[PBE] KLaHf2O6 (C2/m): electron effective mass = 0.56 mₑ
[r2SCAN] CrSi2 (chromium disilicide) (I4/mmm): compression modulus = 217 GPa; vs expt.: CrSi2 (P6222): bulk modulus 172 GPa (single crystal)
[PBE+D3(BJ)] α-magnesium chloride (remark: doubtful): lattice parameter c = 17.60 angstrom; vs expt.: c = 17.589 Å (CdCl2 type)
[TPSS] PbZnTe2 (R-3m): computed bandgap = 0.00 eV